Simulation summary

formula & symmetry & experiment & theory & remark & result \\
\hline
cobalt fluoride (CoF$_{3}$) & C2/c, #15 & CoF3 (R-3c): density = 3.89 g/cm³ (293 K) & HSE06 hybrid DFT & - & theoretical least direct gap 4.13 eV; density 3.71 g/cm³ \\
Na2SiN2 & Ibam & - & HSE06 hybrid DFT & - & theoretical least direct gap 3.99 eV \\
ThSbSe & P4/nmm, #129 & - & r2SCAN+rVV10 & - & formation energy -1.47 eV/atom \\
KIO$_{3}$ & R3c, #161 & - & r2SCAN meta-GGA & - & magnetic moment 0.00 μB/atom \\
Mn$_{5}$P$_{2}$Se$_{2}$ & P$\bar{4}$m2, #115 & - & r2SCAN meta-GGA & the magnetic order is undecided & largest atomic moment 4.17 μB; magnetisation 0.00 T; lead of parallel spins over the best other order -480.7 meV per magnetic atom \\
NaCo4S5 & P-6m2, No. 187 & - & r2SCAN meta-GGA & - & magnetic moment 0.00 μB/atom \\
HfTa2Ni2Si3 & Cmcm & - & DFT (PBE) & - & density 10.68 g/cm³; cohesive energy 6.46 eV/atom; states at Fermi level 0.45 per eV per atom \\
elpasolite Cs$_{2}$KEuF$_{6}$ & - & - & DFT (PBE) & - & largest atomic moment 5.86 μB; magnetisation 0.31 T; size of the spin polarisation at Fermi level 100 %; lead of parallel spins over the best other order 15 meV per magnetic atom \\
intermetallic Cs$_{2}$NaInBi$_{2}$ & Ibam, #72 & - & DFT (PBE) & - & formation energy -0.42 eV/atom \\
Mn4CSe2 & I4122 & - & r2SCAN meta-GGA & - & formation energy -0.20 eV/atom \\
BaAg2S2 & P-3m1 & volume = 23.97 Å³/atom (diffraction) & r2SCAN+rVV10 & - & volume 23.6 Å³/atom \\
niobium beryllium hydride (NbBe$_{2}$H$_{9}$) & P1, #1 & - & r2SCAN meta-GGA & - & volume 8.2 Å³/atom \\